compound, space group, case, theory, remark, result, experimental value
chalcopyrite copper iron diselenide, -, -, "r2SCAN linear response, Monte Carlo", -, Néel temperature by linear response 638 K, -
HfMnN2, P2/c, -, r2SCAN meta-GGA, -, density 9.46 g/cm³; energy above competing phases 45 meV/atom; cohesive energy 6.08 eV/atom, -
Al7Ag2Ca9, Pmmm, -, r2SCAN meta-GGA, -, formation energy -0.18 eV per atom, -
Tl3LuB, Pm-3m, -, r2SCAN meta-GGA, -, formation energy 0.65 eV per atom, -
Li15Mg2Ge2, R-3m, -, DFT (PBE), -, volume 17.6 Å³ per atom, -
AgCsCl2, Cmme, -, r2SCAN meta-GGA, -, calculated band gap 3.29 eV, "AgCsCl2 (Cmcm): optical gap 4.17 eV (powder, UV-vis spectrum)"
MnNdB2O8, P-1, -, r2SCAN+rVV10, 4f levels left out, calculated least direct gap 2.31 eV, -
sodium manganese(III) oxide (NaMnO2), P2_1/c, -, r2SCAN meta-GGA, -, density 4.33 g/cm³; cohesive energy 4.53 eV/atom, "NaMnO2 (β, Pmmn): density 4.2 g/cm³"
copper(I) ferrite (CuFeO2), I-42d, -, r2SCAN meta-GGA, -, magnetic moment 0.00 μB per atom, "CuFeO2 (delafossite, rhombohedral, R-3m): saturation moment per atom 1.25 μB (powder, in a saturating field, 8 K, pulsed-field magnetization)"
Ru2SnTeS2, P2_1, -, DFT (PBE), -, density 7.46 g/cm³; energy above competing phases 29 meV/atom; cohesive energy 4.58 eV/atom, -
LuRhGe, Pnma, -, DFT (PBE), -, formation energy -0.96 eV per atom, -
Ba4NiSbO8, Cmmm, -, r2SCAN+U, -, formation energy -2.45 eV per atom, -
arsenious oxide (As2O3), Cc, -, r2SCAN+rVV10, -, formation energy -1.29 eV per atom, "As2O3 (P21/c): formation enthalpy -654.7 kJ/mol (298.15 K, critical compilation of thermochemical measurements)"
CrSrTeO6, Cc, "double counting: following, kelvin: 1200", PBEsol+DMFT at 1200 K, -, "magnetic ions' share of the states at the poorer edge of the gap by DMFT, taken as 0 if there is no gap or a wide band sets it 0.0 %", -
potassium lanthanum sulfide (KLaS2), R-3m, -, an optimally tuned hybrid (PBE-based), -, tuned share of exact exchange at short range 32.5 %; spread of the Wannier function that it's tuned on 2.39 Å², -
WFeHg2O6, P-1, -, r2SCAN+U, -, formation energy -1.32 eV per atom, -
cubic perovskite barium ruthenium trioxide, Pm-3m, -, r2SCAN+rVV10, -, density 7.42 g/cm³; energy above competing phases 23 meV/atom; cohesive energy 5.58 eV/atom; states at Fermi level 0.24 per eV per atom, -
VCuKF7, C2/c, -, r2SCAN+U, -, density 3.13 g/cm³, -
AuSi2P3, Cc, -, r2SCAN meta-GGA, -, volume 19.1 Å³ per atom, -
Bi3O4HS, C2/m, -, HSE06 hybrid DFT, -, calculated band gap 1.80 eV, -
IrNiCo2Fe4, P4mm, -, r2SCAN meta-GGA, -, density 10.27 g/cm³; energy above competing phases 55 meV/atom; cohesive energy 5.12 eV/atom; states at Fermi level 0.75 per eV per atom, -
Lu2AgNaTe4, R3m, -, HSE06 hybrid DFT, -, volume 31.2 Å³ per atom, -
HgBiOSeF, P4/nmm, -, optB86b-vdW, -, magnetic moment 0.00 μB per atom, -
chalcopyrite copper indium selenide, I-42d, -, HSE06+D3, -, magnetic moment 0.00 μB per atom, -
rock-salt strontium monotelluride, -, -, r2SCAN+rVV10, -, shear modulus 23 GPa; Young's modulus 58 GPa, -
Pt3FeCa2, P6_3/mmc, -, r2SCAN meta-GGA, -, largest atomic moment 3.27 μB; magnetisation 0.36 T; size of the spin polarisation at Fermi level 42 %; lead of parallel spins over the best other order 12.3 meV per magnetic atom, -
ThCr2Si2-type Pd2BaAs2, -, -, r2SCAN meta-GGA, -, shear modulus 36 GPa; Young's modulus 92 GPa, -
AuLiI4, P2_1/c, -, HSE06+D3, -, volume 31.2 Å³ per atom, volume 33.09 Å³/atom (diffraction)
GeTe2, I-42d, -, r2SCAN+rVV10, -, bulk modulus 16 GPa, -
RbRuOF4, P21/m, -, r2SCAN+rVV10, -, volume 14.8 Å³ per atom, -
Cd3CuLa4, P4/mmm, -, r2SCAN meta-GGA, -, formation energy -0.30 eV per atom, -
VCrCoO7, P1, -, r2SCAN+U, -, volume 13.2 Å³ per atom, -